compound	space group	system	theory	remark	result	measured
WMoC2	Pmm2	-	r2SCAN	-	density 12.11 g/cm³; energy above competing phases 1 meV/atom; states at Fermi level 0.17 per eV per atom	-
K2NiF4-type dibarium stannate	-	-	r2SCAN	-	density 6.59 g/cm³; energy above competing phases -31 meV/atom; cohesive energy 5.26 eV/atom	Ba2SnO4 (I4/mmm): density = 6.4 g/cm³ (nanostructure, experimental, nanocrystalline powder, hydrostatic in toluene)
Lu7Bi8ScO32	No. 23	-	B3LYP	-	calculated band gap 2.3 eV	-
Ni6CdSb	No. 225	-	r2SCAN	-	calculated band gap 0.0 eV	-
Ca2HgZnS4	No. 121	(110) face	r2SCAN	-	surface energy 0.5 J/m²	-
CaTi2O5	No. 59	-	r2SCAN	-	formation energy -3.4 eV per atom	-
La2FeGaO6	P21/c	-	r²SCAN+U	-	volume 12 Å³ per atom	-
BeAl2SiN4	No. 121	-	r2SCAN	-	density 3.25 g/cm³; energy above competing phases 49 meV/atom; cohesive energy 5.82 eV/atom	-
Zn3N2	Ia-3	no spin	r2SCAN	-	calculated least direct gap 0.12 eV	Zn3N2 (cubic anti-bixbyite, Ia-3): optical gap = 1.31 eV (film, optical transmittance and reflectance)
TbFeSi2	No. 11	-	r2SCAN	4f moments left out	largest atomic moment 0.89 μB; magnetisation 0.00 T; size of the spin polarisation at Fermi level 0.00 %; lead of parallel spins over the best other order -6 meV per magnetic atom	-
α-divanadium pentoxide	-	-	r²SCAN+rVV10	-	magnetic moment 0.0 μB per atom	-
MgHgSnSe4	No. 82	-	r²SCAN+rVV10	-	calculated band gap 1.2 eV	-